Computed values

* La₅Y₃O₁₂ (Pm, monoclinic): HSE06 magnetic moment per atom 0.00 Bohr magnetons per atom
* ScGaO₃ (R3̄, rhombohedral): HSE06+D3 theoretical energy gap 6.31 eV
* V₄CoNi₃Cu₄ (P1̄, triclinic): r²SCAN magnetic moment per atom 0.00 Bohr magnetons per atom
* Pb₂CdW₆S₁₄Cl₁₄ (R3̄, rhombohedral): HSE06+D3 formation energy -0.76 eV/atom
* Ca₁₄Ac₇P₆NI₂₈ (P3, trigonal): r²SCAN elastic shear modulus 7 GPa, modulus of elasticity 18 GPa
* Gd₃H₂C₃O₁₁ (P3, trigonal): PBEsol ΔSCF, scaled to measurement est. first 4f-to-5d transition energy of Ce(III) in absorption 3.68 eV
* wurtzite AlAs (P63mc): r²SCAN V/N 22.9 Å³ per atom; vs lab value: AlAs (F-43m): volume 22.67 Å³/atom (diffraction)
* wurtzite-derived zinc antimony nitride (Cmc2₁, orthorhombic): r2SCAN+rVV10 bulk modulus 152 GPa
* ZnO (P63): HSE06 theoretical Eg^dir 2.54 eV, mass density 5.46 g/cc, energy above the lowest-energy combination of other phases 28 meV/atom; vs lab value: ZnO (wurtzite, P63mc): band gap 3.37 eV (bulk); ZnO (zincite, P63mc): density 5.68 g/cm³ (from specific gravity)
* MgZrN₂ (P3m1, trigonal), neutral nitrogen monovacancy, under nitrogen-rich conditions: r²SCAN E_form 4.11 eV
* bixbyite divanadium trioxide: HSE06 formation energy -2.78 eV/atom; vs lab value: V2O3 (rhombohedral, R-3c): formation enthalpy -2.5281 eV/atom (298 K)
* Li4CuB4 (P-3m1): r2SCAN+rVV10 V/N 11.1 Å³ per atom
* Ni₂RhGe₃ (Cmmm, orthorhombic): r²SCAN V/N 14.7 Å³ per atom
* Mg₂Mo₃O₈ (P6₃mc, hexagonal): r²SCAN mass density 5.42 g/cc, energy above the lowest-energy combination of other phases -57 meV/atom, atomization energy per atom 5.74 eV/atom
* YPt3Cu6Au3 (Imm2), (001) surface: RPBE Ead of O using RPBE 0.56 eV, DFT-RPBE CO adsorption energy -1.36 eV, DFT-RPBE adsorption energy of atomic oxygen minus that of CO 1.91 eV
* SrGe2 (I41/amd): r²SCAN formation energy -0.53 eV/atom
* TiMoN₂ (P6₃/mmc, hexagonal): r²SCAN elastic shear modulus 161 GPa, modulus of elasticity 415 GPa
* SrTaO₃ (Pnma, orthorhombic), (1 0 0) slab: r²SCAN γ_surf 1.31 J/m2
* PbGaF₇ (P2₁, monoclinic): r²SCAN V/N 12.6 Å³ per atom
* Mn3CdB (Pm-3m): r²SCAN highest magnetic moment on any atom 3.21 μB, volume magnetization μ0M 1.63 T, modulus of the electron spin polarization P(EF) 23 %, FM stabilisation energy against the most favourable competing order 62.8 meV per magnetic atom
* TiNb₂Co₂NiSi₃ (Pnma, orthorhombic): r²SCAN mean E_vac for a set of vacancies 2.65 eV
* ZnBe₄Se₅ (I4̄, tetragonal): r2SCAN+rVV10 mass density 4.57 g/cc, energy above the lowest-energy combination of other phases 9 meV/atom, atomization energy per atom 3.98 eV/atom
* ordered Mg₀.₂₅Zn₀.₇₅Te₀.₂₅S₀.₇₅ (P3m1, trigonal): DD-RSH-CAM with spin-orbit coupling theoretical DD-RSH-CAM direct–fundamental gap difference Eg,dir − Eg 0.00 eV
* thortveitite-type YPS: r²SCAN elastic shear modulus 62 GPa, modulus of elasticity 164 GPa; vs lab value: shear modulus 65 GPa, Young's modulus 188 GPa (beta (type C), ceramic, 300 K, nanoindentation)